DFT results

HSE06 hybrid DFT gives TiNiCu (I4mm) a calculated energy band gap of 0.00 eV.
optB86b-vdW predicts that GaRh2CaGe (I4mm) has a density of electronic states g(E) within roughly 0.2 eV on either side of the Fermi level of 0.419 states/eV per atom.
SevenNet-0 (machine-learned potential) gives Ca3As2P (P-62m) (+0.75% axial strain in the [0001] direction) a volume per atom of 26.2 Å3/atom.
PBEsol+U gives VMg3O4 (Cmmm) (remark: not the ground state) a max. atomic spin moment m_s of 2.669 μB.
SevenNet-0 (machine-learned potential) predicts that RuTi2B2 (P4/mbm) has a volume per atom of 11.2 Å3/atom.
Measurements on Cd0.6Mg0.4Te (alloy, F-43m) find a band gap of 2.35 eV (film, 5 K). WC predicts that Cd3Mg2Te5 (I-4m2) has a calculated lowest direct bandgap of 1.377 eV.
r2SCAN meta-GGA gives HgZnSSe (P3m1) (+2% biaxial strain in the (0001) plane) a wavenumber of the lowest-lying optical phonon at the Brillouin zone centre (negative if imaginary) of 32.88 cm^-1, an average κ_L at 300 K of 1.084 W/m·K, a κ_L perpendicular to c at 300 K of 1.211 W/m·K, a lattice thermal conductivity parallel to c (300 K) of 0.831 W/m·K and an isotropic average of the lattice thermal conductivity tensor at 300 K in the absence of isotopic disorder of 1.089 W/m·K.
DFT (PBEsol) gives YScAsTe (R3m) a volume per atom of 24.0 Å3/atom.